Simulation summary

GAM run on Sr-Au-Cu compound SrAuCu4 (P-6m2) finished: volume per atom = 18.7 Å³ per atom
r2SCAN run on TaNbW2Co8 (P3m1), -1.5% uniaxial strain along [1-100] finished: volume per atom = 11.9 Å³ per atom
HSEsol run on MnP-type molybdenum monoarsenide, +1.5% uniaxial deformation along [010] finished: volume per atom = 15.7 Å³ per atom
PET-OMat-S (machine-learned potential) run on Ga5AlAs4Sb2 (P3m1), (0001)-plane biaxial strain: -1.2% finished: volume per atom = 25.3 Å³ per atom
PBEsol run on Al-Pb compound Al4Pb (P-3m1) finished: volume per atom = 19.9 Å³ per atom
PET-OMAD-S (machine-learned potential) run on titanium cobalt nickel silicide Ti2CoNiSi2 (R3m) finished: volume per atom = 14.3 Å³ per atom
PET-OMAD-S (machine-learned potential) run on titanium niobium cobalt germanide Ti2NbCo4Ge4 (Immm), (010)-plane biaxial strain: +0.75% finished: volume per atom = 13.5 Å³ per atom
r2SCAN run on InAu2Sb (P-1) finished: volume per atom = 22.1 Å³ per atom
MACE-MPA-0 (machine-learned potential) run on Al4CO4 (aluminium tetraoxycarbide) (Cmc2_1), +0.5% uniaxial deformation along [001] finished: volume per atom = 12.6 Å³ per atom; vs lab value: unstrained Al4CO4 (Cmc21): volume 12.46 Å³/atom (diffraction)
MACE-MPA-0 (machine-learned potential) run on Cu2FeGeSe4 (Pmn2_1) (remark: not the ground state) finished: volume per atom = 22.3 Å³ per atom
HSE06 run on yttrium aluminum silicide YAlSi2 (P-3m1) finished: volume per atom = 19.5 Å³ per atom
r2SCAN run on Gd-Pd-In compound Gd2Pd6In (P-3m1), +0.75% uniaxial deformation along [0001] finished: volume per atom = 19.0 Å³ per atom
GFN1-xTB (tight binding) run on Al3P2As (P3m1) finished: volume per atom = 21.5 Å³ per atom
PET-OMAD-S+D3(BJ) (machine-learned potential) run on C16H6N4O4 (P2_1), under 1.5 GPa pressure finished: volume per atom = 9.5 Å³ per atom; vs lab value: C16H6N4O4 (P21) at ambient pressure: volume 10.83 Å³/atom (100 K, diffraction)
GFN1-xTB (tight binding) run on Cu-Ga compound Cu8Ga (I4/mmm), +2% uniaxial deformation along [001] finished: volume per atom = 14.6 Å³ per atom
HSE06 run on barium gallium oxide BaGa4O7 (Pmn2_1), (001)-plane biaxial strain: +1% finished: volume per atom = 15.1 Å³ per atom
r2SCAN+D3(BJ) run on AgH4C2N3Se2 (P2_1/c) finished: volume per atom = 13.5 Å³ per atom
rMS-RPBEl run on W2TiTa2C5 (R3m) finished: volume per atom = 10.6 Å³ per atom
r2SCAN run on Pb2CdSnTe4 (R3m), -1% uniaxial strain along [0001] finished: volume per atom = 32.4 Å³ per atom
MACE-MPA-0 (machine-learned potential) run on K2Li4SbAs (Pmm2), (001)-plane biaxial strain: +2.25% finished: volume per atom = 26.5 Å³ per atom
vdW-DF-C09 run on Mg3SiO (Pm-3m) finished: volume per atom = 15.1 Å³ per atom
r2SCAN+rVV10 run on C6H6N2O5 (P2_1/c), under 1 GPa pressure finished: volume per atom = 9.1 Å³ per atom; vs lab value: C6H6N2O5 (P21/c) at ambient pressure: volume 10.14 Å³/atom (150 K, diffraction)
HSE06+D3(BJ) run on titanium tin tantalum sulfide TiSnTaS6 (R3), (0001)-plane biaxial strain: -0.8% finished: volume per atom = 19.7 Å³ per atom
PET-OMat-S (machine-learned potential) run on CaGe2O5 (P-1), (001)-plane biaxial strain: -1.5% finished: volume per atom = 11.6 Å³ per atom; vs lab value: unstrained CaGe2O5 (P-1): volume 11.35 Å³/atom (diffraction)